* CaLa₂Se₄ (I4̄2d, no. 122): PET-MAD-S 1.6 (machine-learned potential) V/N 26.6 A^3/atom
* AuScZn₂ (Fm3̄m, no. 225): GGA-PBEsol formation energy per atom -0.49 eV per atom
* Mg₆Zn₂Te₇Se (Imm2, no. 44), (001)-plane biaxial strain: -2.25%: HSE06@PBE theoretical band gap 1.03 eV
* FeSb (P63/mmc), spins alternating (0001) planes: DFT-LDA (remark: doubtful: it includes the strain energy of another functional's geometry) energy relative to the ferromagnetically initialized state 144.5 meV per Fe atom
* magnesium silicon nitride (MgSiN₂) (R3m, no. 160), (0001)-plane biaxial strain: +3%: AM05 theoretical minimum direct band gap 1.155 eV; vs expt.: MgSiN2 (Pna21): smallest direct gap 6.35 eV (film, optical transmittance)
* Li₂TaSbO₆ (R3̄, no. 148): GGA-PBE theoretical band gap 2.90 eV
* Zn₂SSe (P3m1, no. 156), +2% uniaxial deformation along [112̄0]: SevenNet-0 (machine-learned potential) strain energy 1.855 meV/atom, uniaxial stress (+ tensile, − compressive) 1.350 GPa
* BiRuTi₂O₆ (R3, no. 146): PET-OMat-S (machine-learned potential) polycrystalline shear modulus in the Voigt-Reuss-Hill approximation 49.52 GPa, Young's modulus (Voigt–Reuss–Hill average) 134.7 GPa, C11 236.5 GPa, C12 154.7 GPa, C13 123.2 GPa, C33 192.9 GPa
* PtSnS (P2₁3, no. 198), strained +3.38% in shear between [110] and [001]: GGA-PBEsol average nearest-neighbor distance 2.485 Å, distance from sulfur to the closest atom in its first coordination shell 2.444 Å, longest S bond length in the first coordination shell 2.554 Å
* gold (Au) (Fm3̄m, no. 225), (001)-plane biaxial strain: -2.25%: PET-OMat-S (machine-learned potential) strain energy 0.935 meV/atom, ⟨σ∥⟩ (tension positive) -0.459 GPa
* In₄GaP₂Sb₃ (R3m, no. 160), +1.6% uniaxial deformation along [0001]: PBE+D3(BJ) strain energy 1.942 meV/atom, uniaxial stress (+ tensile, − compressive) 1.305 GPa
* zinc-blende GaP (F-43m): r²SCAN+D3(BJ) V/N 20.0 A^3/atom; vs expt.: volume 20.24 Å³/atom (diffraction)
* NbMoO₅ (Amm2, no. 38): PET-OMat-S (machine-learned potential) V/N 14.1 A^3/atom
* SnMgSTe (R3m, no. 160), (0001)-plane biaxial strain: -1%: r²SCAN+rVV10 lattice strain Δd/d0 of the (0001) planes 1.228 %
* NbWS4 (P-6m2), -1.6% biaxial strain in the (0001) plane: rev-vdW-DF2 a-axis lattice constant 3.192 Å, lattice parameter c 12.29 Å, crystallographic density Dx 6.204 g cm⁻³, average nearest-neighbor distance 2.434 Å, distance from tungsten to the closest atom in its first coordination shell 2.419 Å, longest W bond length in the first coordination shell 2.419 Å
* V3WO8 (Cmmm), on the lattice of Nb3WO8: LAK D(E) averaged from about 0.4 eV below to about 0.4 eV above EF 0.305 states/eV per atom, degree of spin polarisation around EF 99.66 %, largest atomic spin magnetic moment 1.766 μB
* L10 iron platinum, (001)-plane biaxial strain: -1%: SevenNet-0 (machine-learned potential) (remark: without LO-TO splitting) highest-frequency Γ mode without LO–TO splitting 137 cm-1
* BC₂N (P222₁, no. 17), (010)-plane biaxial strain: -0.8%: GGA-PBE theoretical band gap 2.14 eV; vs expt.: unstrained BC2N (phase not stated): band gap 2.0 eV
* CuGeO₂ (Cmc2₁, no. 36): rev-vdW-DF2 formation energy per atom -0.93 eV per atom
* Zn₅S₄Se (R3m, no. 160), at a pressure of 12 GPa: PET-OMat-S (machine-learned potential) V/N 18.2 A^3/atom
* Co₂Pd₂Mn (R3m, no. 160), (0001)-plane biaxial strain: -2.4%: GGA-PBEsol degree of spin polarisation around EF -15.95 %, ⟨σ∥⟩ (tension positive) -5.676 GPa
* ScPb₂NbO₆ (Amm2, no. 38): GGA-PBEsol V/N 13.7 A^3/atom
* ZrTi₂N₃ (C2/m, no. 12), (010)-plane biaxial strain: +1.2%: DFT-LDA D(E) averaged from about 0.4 eV below to about 0.4 eV above EF 0.405 states/eV per atom
* PbCaFeTaO₆ (F4̄3m, no. 216), at a pressure of 9 GPa: GGA-PBE (remark: doubtful) largest atomic spin magnetic moment 0.834 μB